When CSi₅ (Imm2) (at 2 GPa) is calculated with r2SCAN, the electronic density of states near the Fermi level (within about 0.2 eV) is 0.057 states/eV per atom.
We ran HSE06@PBE on a nanosheet of HfSTe (+2.25% biaxial strain in its plane) (remark: doubtful) and found that its E_vac − E_CBM is 4.90 eV.
We ran PET-OMat-S (machine-learned potential) on HfVO₄ (P4̄m2) and found that its volume per atom is 10.5 A^3/atom.
We ran PBEsol on SiGe (Pm) (-1% uniaxial strain along [001]) and found that its volume per atom is 21.3 A^3/atom.
When NiCu₂Al (P2/m) (+2.4% biaxial strain in the (010) plane) is calculated with PBEsol, the calculated VBM–CBM gap is 0.00 eV.
We ran PBEsol on Ir₄In₅Ga₃ (P4̄3m) (remark: doubtful) and found that its electronic density of states near the Fermi level (within about 0.4 eV) is 0.462 states/eV per atom.
When Cd₃SnTe₄ (Imma) is calculated with r2SCAN, the volume per atom is 29.0 A^3/atom.
When 2H-WSSe (P63mc) (+1% biaxial strain in the (0001) plane) is calculated with HSE06@PBE, the calculated VBM–CBM gap is 1.34 eV. As measured, WSSe (P3m1) has an optical gap of 1.84 eV (film, 1 layer, photoluminescence band centre).
We ran LDA on YGa₃ (Pm3̄m) (remark: doubtful) and found that its average Fermi velocity is 7.993 10⁵ m/s.
When SrNb2C2 (P2/m) (+1% biaxial strain in the (010) plane) is calculated with r2SCAN, the volume per atom is 17.8 A^3/atom.
We ran PBE on VWS₄ (P2₁/c) (at 5 GPa) and found that its electronic density of states near the Fermi level (within about 0.4 eV) is 0.659 states/eV per atom, its electron spin polarization in an energy window around EF is 52.09 % and its maximum spin magnetic moment on a single atom is 1.873 μ_B.
When a nanosheet of PbTiCl₃I₃ is calculated with WC, the ionization energy is 6.41 eV.
When RuO2 (P42/mnm) (-2.4% biaxial strain in the (001) plane) is calculated with MACE-MPA-0 (machine-learned potential), the strain energy per atom is 9.810 meV per atom and the average in-plane normal stress (+ tensile, − compressive) is -6.334 GPa.
We ran SevenNet-l3i5 (machine-learned potential) on ZrMoSi₄ (P2) (+0.8% uniaxial strain along [001]) and found that its strain energy per atom is 0.419 meV per atom and its tension-positive uniaxial stress is 1.100 GPa.
When SnGe₂O₆ (C222) is calculated with r2SCAN, the calculated VBM–CBM gap is 3.21 eV.
When InSe (R3m) is calculated with PBE+D3(BJ) (remark: without LO-TO splitting), the maximum zone-center phonon frequency (no LO-TO splitting) is 224 1/cm. In experiments on it, the highest zone-centre phonon is 227 cm⁻¹ (gamma (layered), Raman).
We ran r2SCAN on Cr₂Tl (I4/mmm) (+0.5% uniaxial strain along [001]) (remark: without LO-TO splitting) and found that its maximum zone-center phonon frequency (no LO-TO splitting) is 342 1/cm.
We ran MACE-MPA-0 (machine-learned potential) on Zn₂Sn₃O₈ (C2/m) and found that its formation energy is -1.66 eV/atom.
When Ag9In2Sn (P2/m) is calculated with MACE-MPA-0 (machine-learned potential), the bulk elastic modulus is 69 GPa.
When ZnPbPAs (P3m1) (on the lattice of ZnSnPAs) is calculated with PBEsol, the isotropic shear modulus μ (Hill approximation) is 23.35 GPa, the Young's modulus (Voigt–Reuss–Hill average) is 62.91 GPa, the C11 is 115.1 GPa, the C12 is 55.02 GPa, the C13 is 35.97 GPa and the C33 is 134.1 GPa.
When NbSSe (R3m) is calculated with PBE+D3(BJ), the density is 5.720 g/cm³, the mean distance to the closest neighbouring atom is 2.507 angstrom, the unit cell dimension a is 3.362 angstrom, the c lattice constant is 18.14 angstrom and the average distance from the Nb site to its 6 nearest neighbors is 2.532 angstrom.
We ran PET-OMat-S (machine-learned potential) on NiZnSe₂ (R3̄m) (-0.8% biaxial strain in the (0001) plane) and found that its strain energy per atom is 0.796 meV per atom and its average in-plane normal stress (+ tensile, − compressive) is -0.930 GPa.
We ran PBEsol on CuTaS₃ (Pnma) and found that its unit cell dimension a is 9.378 angstrom, its lattice constant b is 3.468 angstrom, its c lattice constant is 11.68 angstrom, its density is 5.955 g/cm³, its mean distance to the closest neighbouring atom is 2.265 angstrom and its shortest S–neighbor distance in the first coordination shell is 2.252 angstrom. Experimentally, CuTaS3 (Pnma) has a = 9.49, b = 3.53, c = 11.82 Å (diffraction, on the paper's own axes).
We ran rVV10 on GeSb₂S₄ (R3m) and found that its calculated VBM–CBM gap is 0.22 eV.
We ran PBE+D3(BJ) on aurivilliusite (Hg₂OI) (-0.8% uniaxial strain along [100]) and found that its unit cell dimension a is 17.77 angstrom, its lattice constant b is 7.075 angstrom, its c lattice constant is 6.677 angstrom, its density is 8.761 g/cm³, its mean distance to the closest neighbouring atom is 2.381 angstrom and its shortest O–neighbor distance in the first coordination shell is 2.142 angstrom. Experiment gives Hg2OI (C2/c) a = 17.603, b = 6.981, c = 6.701 Å (crystal structure determination, on the paper's own axes).
We ran PBE on a sheet of SnCdSe2 and found that its hole effective mass (harmonic mean over directions) is 0.674 m_e.
When Al₂InGa₃As₆ (P31m) (+1.6% biaxial strain in the (0001) plane, other dimensions held) is calculated with GFN1-xTB (tight binding) (remark: without LO-TO splitting), the maximum zone-center phonon frequency (no LO-TO splitting) is 334 1/cm.
When Hf₂Zr (P3̄m1) (at 1 GPa) is calculated with PBEsol, the calculated VBM–CBM gap is 0.00 eV.
When a nanosheet of Bi₃SbSe₆ is calculated with HSE06, the calculated VBM–CBM gap is 1.25 eV.
We ran PET-OMat-S+D3(BJ) (machine-learned potential) on BiSbSe₃ (Pnma) (-1% uniaxial strain along [010]) and found that its strain energy per atom is 0.420 meV per atom and its tension-positive uniaxial stress is -0.523 GPa.
We ran WC on zinc-blende BP (F-43m) and found that its volume per atom is 11.6 A^3/atom. Experimentally, it has a volume of 11.77 Å³/atom (diffraction).
We ran SevenNet-0 (machine-learned potential) on Mg₄CuSe₅ (I4/mmm) and found that its minimum optical phonon frequency ω_min at the Γ point (imaginary modes negative) is -62.05 1/cm.